Simulation summary

Ag2CdSnSe3Te (Cm) by DFT (PBEsol) → B_0 50 GPa
orthorhombic Rb2PdS2 (Cmc21, no. 36) by PET-OMat-S (machine-learned potential) → B_0 30 GPa
CdI2-type SiS2 by r²SCAN+D3(BJ) → B_0 47 GPa
tetragonal CsHBr2 (I4/mcm, no. 140), in the unit cell of TlHBr2 by MACE-MPA-0 (machine-learned potential) → B_0 23 GPa
hexagonal Hf4InC2As (P-6m2, no. 187) by MACE-MPA-0 (machine-learned potential) → B_0 146 GPa
monoclinic Ga3Al2P4Sb (Cm, no. 8) by PET-OMat-S (machine-learned potential) → B_0 69 GPa
tetragonal LiCd2AlTe4 (I-42m, no. 121) by r2SCAN meta-GGA → B_0 35 GPa
IrPTe (P21/c) by PET-MAD-S 1.6 (machine-learned potential) → B_0 139 GPa
tetragonal Zr4RhFe (I422, no. 97) by PET-OMat-S (machine-learned potential) → B_0 115 GPa
monoclinic Ba4Cu2S5O (C2/m, no. 12) by SevenNet-0 (machine-learned potential) → B_0 41 GPa
hexagonal MoVS2Se2 (P-6m2, no. 187) by rVV10 → B_0 50 GPa
rhombohedral KTlCl2 (R-3m, no. 166) by r2SCAN meta-GGA → B_0 21 GPa
cubic LiTaPtZn (F-43m, no. 216) by DFT-LDA → B_0 186 GPa
tetragonal CoCu3 (P4/nmm, no. 129) by SevenNet-0 (machine-learned potential) → B_0 152 GPa
RbCdCl3 (Pm-3m), on the lattice of RbMnCl3 by MACE-MPA-0 (machine-learned potential) → B_0 51 GPa
monoclinic K2Li2HfS4 (C2/m, no. 12) by PET-OMAD-S+D3(BJ) (machine-learned potential) → B_0 45 GPa
TiSn2S3Se3 (R3) by PET-OMat-S+D3(BJ) (machine-learned potential) → B_0 37 GPa
orthorhombic Ag3NbS2Se2 (Cmm2, no. 35) by PET-OMat-S (machine-learned potential) → B_0 23 GPa
Hg2Zn2S3Te (Cm) by SevenNet-l3i5 (machine-learned potential) → B_0 51 GPa
cubic LaN (Fm-3m, no. 225), in the unit cell of ThN by DFT (PBEsol) → B_0 166 GPa; vs lab value: LaN (rocksalt (B1), Fm-3m): bulk modulus = 135 GPa (powder, 300 K, high-pressure XRD)
tetragonal Fe7Pt (P4/mmm, no. 123) by SevenNet-0 (machine-learned potential) → B_0 210 GPa
tetragonal Sr4MgO5 (I4/mmm, no. 139) by MACE-MPA-0 (machine-learned potential) → B_0 85 GPa
TiFe2CoNi (P4mm) by PET-OMat-S (machine-learned potential) → B_0 147 GPa
monoclinic Sr2MnWO6 (P21/c, no. 14) by r2SCAN meta-GGA (remark: not the ground state) → B_0 141 GPa
orthorhombic TaCoIrNi (Pmmm, no. 47) by DFT-LDA → B_0 303 GPa
SiBr3 (R-3) by HSE06+D3 → B_0 4 GPa
tetragonal NbRu4Al3 (P4/mmm, no. 123) by HSE06 hybrid DFT → B_0 241 GPa
orthorhombic RuCu5 (Cmmm, no. 65), at 5 GPa by DFT (PBEsol) → B_0 215 GPa
monoclinic Co3PdNi4 (C2/m, no. 12) by EAM (force field) → B_0 172 GPa
Cs3PSeS2 (Cm), Cm order with 33% unlike pairs by PET-MAD-S 1.6 (machine-learned potential) → B_0 15 GPa
triclinic Ag2HgSiSeTe3 (P1, no. 1) by MACE-MPA-0 (machine-learned potential) → B_0 18 GPa
cubic Ca2NF (Fd-3m, no. 227) by PET-MAD-S 1.6 (machine-learned potential) → B_0 73 GPa